Computed values

| compound | symmetry | system | observed | theory | remark | result |
|---|---|---|---|---|---|---|
| Cu3Ni3Cd2 | Pmmm | cell parameters taken from Pt3Ni3Cd2 | - | r²SCAN+rVV10 | - | DOS near EF (about ±0.2 eV) 0.615 states/eV per atom |
| Ti2ReSSe5 | Cm | - | - | rev-vdW-DF2 | - | DOS near EF (about ±0.2 eV) 0.830 states/eV per atom |
| 3R-WS2 | R3m | +3% shear strain between [1-100] and [11-20] | - | HSE06+D3 | doubtful | conduction-band effective mass 0.54 m_e |
| Sb2STe2 | R-3m | - | - | GAM | doubtful: it includes the strain energy of another functional's geometry | E_form -0.03 eV atom⁻¹ |
| K2SnF6 | Fm-3m | - | - | WC | - | computed minimum direct band gap 5.622 eV |
| AgTlMnTe2 | F222 | at 1.5 GPa | - | GW (G₀W₀@r²SCAN) | - | computed bandgap energy 1.35 eV |
| Hf3PtSe8 | P-1 | P-1 ordering | - | r²SCAN+D3(BJ) | doubtful: it includes the strain energy of another functional's geometry | relative energy vs. C2/m ordering 26.67 meV atom⁻¹ |
| β-V2O5 | P21/m | - | V2O5 (Pmmn): smallest direct gap 2.3 eV (powder, diffuse reflectance) | HSE06+D3(BJ) | - | computed minimum direct band gap 3.149 eV |
| EuHCl | P4/nmm | +0.5% uniaxial strain along [110] | - | r2SCAN meta-GGA | - | mean atomic volume 18.6 Å3/atom |
| Sc3TaCo4 | P4/mmm | (001) in-plane biaxial strain of -2% | - | r2SCAN meta-GGA | - | DOS near EF (about ±0.2 eV) 0.707 states/eV per atom; elastic strain energy 7.956 meV atom⁻¹; direction-averaged in-plane stress σip (positive for tension) -4.152 GPa |
| C4H21NO6 | P2_1/m | - | - | optB88-vdW | - | conduction-band effective mass 0.88 m_e |
| La2MoO2 | I4/mmm | - | - | LAK | doubtful: a missing or small moment may come from starting with too little spin, or none | DOS near EF (about ±0.2 eV) 0.915 states/eV per atom |
| Pd2NiIn | P4/mmm | - | - | WC | - | E_form -0.26 eV atom⁻¹ |
| YSc2Pb4 | Immm | - | - | r2SCAN meta-GGA | - | computed bandgap energy 0.00 eV |
| Na3FeO4 | I4/mmm | - | - | r2SCAN meta-GGA | not the ground state | E_form -1.41 eV atom⁻¹ |
| KMnVF6 | P312 | -1% biaxial strain in the (0001) plane | - | LDA+U | - | computed bandgap energy 1.88 eV |
| C6H3I3 | P212121 | at 3 GPa | - | r²SCAN+D3(BJ) | - | lowest zone-center optical phonon frequency (negative if imaginary) 30.42 cm^-1 |
| Ge2Si11C | Imm2 | - | - | PET-OMat-S (machine-learned potential) | - | Hill-averaged shear modulus GH 60.45 GPa; Young's modulus (Voigt–Reuss–Hill average) 148.1 GPa; νH 0.225; empirically estimated Vickers hardness 9.127 GPa; speed of sound (longitudinal, polycrystalline) 7.671 km s⁻¹; polycrystalline shear wave velocity 4.571 km s⁻¹ |
| VSnNbS6 | Cm | - | - | r²SCAN+D3(BJ) | - | crystallographic density Dx 4.108 g/cm³; average nearest-neighbor distance 2.423 Å; a-axis lattice constant 13.21 Å; unit cell dimension b 3.473 Å; c-axis length 8.277 Å; conventional unit-cell parameter β 104.5 degrees |
| Ca3CuN2O | P4/mmm | uniaxial [001] strain of +3%, laterally clamped | - | DFT-LDA | - | computed bandgap energy 0.00 eV |
| Ga4AlBAs6 | P3m1 | - | - | MGGAC | - | hole conductivity effective mass (directional harmonic mean) 0.215 m_e |
| ZrFe2Pd9 | P4/mmm | - | - | r2SCAN meta-GGA | - | DOS near EF (about ±0.4 eV) 0.513 states/eV per atom; spin polarization near the Fermi level -22.59 %; maximum local spin moment 3.713 μ_B |
| ordered Ga0.75Al0.25Sb | Cm | - | - | LAK | - | computed bandgap energy 0.37 eV |
| BaSrTl2I6 | R3 | - | - | HSE06 hybrid DFT | - | strong-absorption edge at α = 10 × 10⁴ cm⁻¹ 4.546 eV; reflectance at 589 nm 11.26 %; n at 589 nm 2.010; k at 589 nm 0.000; n at 193 nm 1.695; k at 193 nm 1.559 |
| WMoS3Se | - | free-standing 2D crystal, uniaxial strain εyy = -2%, y in-plane and ⊥ shortest lattice vector | - | WC | doubtful | valence band maximum below the vacuum level 5.88 eV |
| Ag2HgGeS2Te2 | Aem2 | - | - | PBE0 | - | computed minimum direct band gap 1.683 eV; median energy of optical excitations 5.199 eV |
| Ti5Mo | P-3m1 | - | - | MACE-MPA-0 (machine-learned potential) | doubtful: the cell is unstable against strain in DFT | second-order elastic constant C44 23.18 GPa; νH 0.413; speed of sound (longitudinal, polycrystalline) 4.945 km s⁻¹; polycrystalline shear wave velocity 1.904 km s⁻¹; Debye temperature derived from elastic moduli 251.9 K |
| Ag2UF6 | P-62m | - | - | PBEsol+SOC | - | total magnetic moment per atom 0.18 μB/atom |
| C4H5N3Se | P-1 | under 1.5 GPa | - | r²SCAN+D3(BJ) | - | mean atomic volume 9.9 Å3/atom |
| MoP2 | Cmc2_1 | under 3 GPa | MoP2 (orthorhombic Cmc21) at ambient pressure: band gap 0 eV (metallic, no gap) | r²SCAN+rVV10 | - | computed bandgap energy 0.00 eV |
| tetragonal SrSnO3 | I4/mcm | +3% biaxial strain in the (001) plane | unstrained SrSnO3 (Pnma): volume 13.13 Å³/atom (diffraction) | rigid-ion Morse (force field) | - | mean atomic volume 13.9 Å3/atom |
| La4RhAu2In | R-3m | under 4.5 GPa | - | r2SCAN meta-GGA | - | mean atomic volume 25.2 Å3/atom |